Task: estimate the PBE result for InGa2Al2As5 (Cm, monoclinic).
Answer: mean atomic volume 25 Å^3/atom

Q: What does PBE+D3(BJ) give for WMoSSe3 (Cm, monoclinic)?
A: The mean atomic volume is 19 Å^3/atom.

Q: What does r2SCAN+rVV10 give for A15 triniobium aluminide (Pm-3n, cubic)?
A: The mean atomic volume is 17 Å^3/atom.

Q: What does PET-OMAD-S (machine-learned potential) give for CsLuS2 (R-3m, rhombohedral)?
A: The mean atomic volume is 27 Å^3/atom.

Task: estimate the LDA result for Ir4C (Pm-3m).
Answer: mean atomic volume 13 Å^3/atom

Q: What does PBEsol give for ordered Hf0.5Zr0.5O2 (Pmmn, orthorhombic)?
A: The mean atomic volume is 11 Å^3/atom.

Task: estimate the PBEsol+D3(BJ) result for SnGeS2Se2 (C2/m).
Answer: mean atomic volume 21 Å^3/atom

Q: What does PET-OMAD-S (machine-learned potential) give for HfTi2N3 (I4/mmm, tetragonal)?
A: The mean atomic volume is 10 Å^3/atom.

In the lab, SiO2 (P6422) shows a volume of 13.23 Å³/atom (diffraction).
Q: What does MACE-MPA-0 (machine-learned potential) give for high quartz (silica)?
A: The mean atomic volume is 14 Å^3/atom.

Q: What does PBEsol give for Li4AuCuSb2 (R3m, rhombohedral)?
A: The mean atomic volume is 16 Å^3/atom.

Task: estimate the r2SCAN+rVV10 result for ordered W0.5Mo0.5Se2 (Pmma, orthorhombic).
Answer: mean atomic volume 21 Å^3/atom

Experimentally, BiSeI (Pnma) has a volume of 32.34 Å³/atom (293 K, diffraction).
Q: What does PET-OMAD-S (machine-learned potential) give for bismuth selenoiodide (BiSeI) (Pnma, orthorhombic)?
A: The mean atomic volume is 32 Å^3/atom.